{"formula": "In3AlGaN2P3", "sg": "Cm", "xc": "LDA", "remark": "doubtful: it includes the strain energy of another functional's geometry", "E_f [eV/atom]": -0.36}
{"formula": "NbSe2", "sg": "I41/amd", "xc": "GGA-PBEsol", "volume [Å³/atom]": 21.0, "measured": "NbSe2 (P-6m2): volume = 21.56 Å³/atom (diffraction)"}
{"formula": "monoclinic Ge8SSe7", "sg": "#6", "case": "+3% biaxial strain parallel to (001), zero out-of-plane strain", "xc": "HSE06@PBE", "calculated band gap [eV]": 1.45}
{"formula": "hexagonal close-packed Rh", "xc": "r²SCAN", "volume [Å³/atom]": 13.8, "measured": "Rh (Fm-3m): volume = 13.75 Å³/atom (diffraction)"}